When the (10-10) surface of Y6GaAs2 (P-62m) (6.8 Å film) is calculated with HISS, the calculated band gap is 0.00 eV.
When Cu2ZnGeSe4 (Fmm2) is calculated with HSE03, the calculated band gap is 0.63 eV. Experimentally, Cu2ZnGeSe4 (I-4) has a band gap of 1.38 eV (powder, diffuse reflectance).
We ran r2SCAN-L on MgO6Si2Zn (#15) and found that its calculated band gap is 4.36 eV.
We ran r2SCAN on the (110) surface of Hf3Zr2C5 (I4/mmm) (4.6 Å film) and found that its calculated band gap is 0.00 eV.
When FeGeSc2Si (#12) is calculated with HSE12s, the calculated band gap is 0.00 eV.
When the (100) surface of SrRh2SiAs (I4mm) (4.1 Å film) is calculated with HSE06, the calculated band gap is 0.00 eV.
We ran HISS on Al4CoGe2Sc2(100) (#139) (4.0 Å thick film) and found that its calculated band gap is 0.00 eV.
We ran HSE06+D3(BJ) on HfS2Se2Zr (#12) and found that its calculated band gap is 1.34 eV.
We ran HISS on AuSbSn3 (#14) and found that its calculated band gap is 0.00 eV.
When a (0001) film of Ag3Mg (about 7 Å thick, with copper in place of the outermost silver) is calculated with PBEsol, the calculated band gap is 0.00 eV.
When the (100) surface of InGaAs2 (P-4m2) (10.4 Å film) is calculated with HISS, the calculated band gap is 1.51 eV. Measurements on bulk Ga0.5In0.5As (alloy, F-43m) find a band gap of 0.75 eV.
We ran HSEsol on Br3Ca3Sb (#221) and found that its calculated band gap is 2.42 eV.
When Al6AuPd5(001) (#10) (19.5 Å thick film) is calculated with HSEsol, the calculated band gap is 0.00 eV.
We ran HSE06+D3(BJ) on a sheet of HfSe8Ta2Ti (#8) (1L) and found that its calculated band gap is 0.00 eV.
We ran HSE06@PBE on GeHfO4(010) (#65) (9.9 Å thick film) and found that its calculated band gap is 2.71 eV.
We ran MS0 on O5TiW(010) (#8) (9.4 Å thick film) and found that its calculated band gap is 1.54 eV.
We ran r2SCAN on the (11-20) surface of Ti2InN (P63/mmc) (7.6 Å film) and found that its calculated band gap is 0.00 eV. When bulk Ti2InN (Cr2AlC type, P63/mmc) is measured, the band gap is 0 eV (a metal, no gap).
We ran vdW-DF2 on AgAuCu2F12 (C2) and found that its calculated band gap is 0.00 eV.
When B2RuTi2 (#127) is calculated with LDA, the calculated band gap is 0.00 eV.
When NSbSe (#14) is calculated with rev-vdW-DF2, the calculated band gap is 0.85 eV.
When the (10-11) surface of CaMg3 (P63/mmc) (15.7 Å film) is calculated with PBEsol+D3(BJ), the calculated band gap is 0.00 eV.
When HfIn6Ti5(001) (#71) (12.6 Å thick film) is calculated with HSE12, the calculated band gap is 0.00 eV.
We ran HSE06 on BaIr2Ga5 (C2/m) and found that its calculated band gap is 0.00 eV.
When a (110) film of Ti3W2Zn (about 9 Å thick, with zirconium in place of the outermost titanium) is calculated with HSE06, the calculated band gap is 0.00 eV.
When Hf2Pt4Se8TeS3 (P1) is calculated with r2SCAN+D3(BJ), the calculated band gap is 0.68 eV.
When full-Heusler GeRu2Ti(110) (8.5 Å thick film) is calculated with HSE06, the calculated band gap is 0.00 eV.
When AsMnNb(10-10) (#189) (22.3 Å thick film) is calculated with HSE06 (remark: not the ground state), the calculated band gap is 0.00 eV.
We ran HSE06 on CaO2Pb3Po2 (#74) and found that its calculated band gap is 1.44 eV.
We ran r2SCAN on a (100) film of Hf4Se (about 8 Å thick, with tin in place of the outermost hafnium) and found that its calculated band gap is 0.00 eV.
When a sheet of HfSe6Ta2 (#12) (1L) is calculated with rVV10, the calculated band gap is 0.00 eV.
We ran LDA on Ge4TaZr5 (#83) and found that its calculated band gap is 0.00 eV.
We ran HSE06 on FrRbK2Cl4 (P2/m) and found that its calculated band gap is 5.95 eV.